Computed values

ordered Na0.5Li0.5H [P4/mmm, tetragonal] was studied in DFT (PBE), where its theoretical band-gap energy equals 3.71 eV.

zinc-blende CdTe (at a pressure of 3 GPa) was studied in DFT (PBEsol), where its length of lattice vector a equals 6.359 Å, its mass per unit volume equals 6.200 g/cm^3, its ⟨dNN⟩ equals 2.753 Å, its minimum first-shell distance around Cd equals 2.753 Å, its maximum first-shell bond length around cadmium equals 2.753 Å and its dilatation ΔV/V equals -6.046 %. Measurements on CdTe (cubic, F-43m) at ambient pressure find a = 6.477 Å and a density of 5.86 g/cm³.

L12 Pt3Zn was studied in r2SCAN meta-GGA, where its density of states N(E) averaged over approximately EF ± 0.4 eV equals 0.741 states/eV per atom.

Within DFT (PBEsol), GaBP2 [P3m1, trigonal] ((0001) biaxial strain, ε = +3.6%) (remark: doubtful) is found to have a me* of 0.36 m_e.

cubic Cs2AgSbCl6 was studied in PET-OMAD-S (machine-learned potential), where its average volume per atom equals 29.6 Å^3/atom. As measured, it has a volume of 30.32 Å³/atom (213 K, diffraction).

ordered Ge0.5Si0.5C [R3m, rhombohedral] ((0001) biaxial strain, ε = +0.8%) was studied in PET-MAD-S 1.6 (machine-learned potential), where its average volume per atom equals 11.6 Å^3/atom.

Within DFT (PBEsol), NbGa3 [I4/mmm] (-0.75% biaxial strain in the (001) plane) is found to have a length of lattice vector a of 3.745 Å, a length of lattice vector c of 8.704 Å, a mass per unit volume of 8.217 g/cm^3, a ⟨dNN⟩ of 2.648 Å, a minimum first-shell distance around Nb of 2.648 Å and a maximum first-shell bond length around niobium of 2.871 Å. Experiment gives unstrained NbGa3 (I4/mmm) a = 3.79, c = 8.74 Å (diffraction).

Within CHGNet 0.3.0 (machine-learned potential), Ta [Im-3m, cubic] ((001) biaxial strain, ε = +0.5%) is found to have an average volume per atom of 18.4 Å^3/atom. As measured, unstrained Ta (Im-3m) has a volume of 18.01 Å³/atom (diffraction).

Within DFT (PBEsol), the Mg-Tl-Ag compound Mg4TlAg3 [Im-3m, cubic] is found to have a heat of formation of -0.18 eV per atom.

Within r2SCAN meta-GGA, the lanthanum telluride LaTe [P6_3/mmc, hexagonal] is found to have a mean magnitude of the group velocity on the Fermi surface of 3.894 10⁵ m/s.

Within PET-OMAD-S (machine-learned potential), NaCl-type CaTe is found to have a K0 of 42 GPa. As measured, it has a bulk modulus of 42 GPa (NaCl type, mean cation polyhedral modulus, equals crystal's by symmetry).

the zirconium tantalum germanide ZrTaGe2 [P4/mmm, tetragonal] was studied in MACE-MPA-0 (machine-learned potential), where its K0 equals 134 GPa.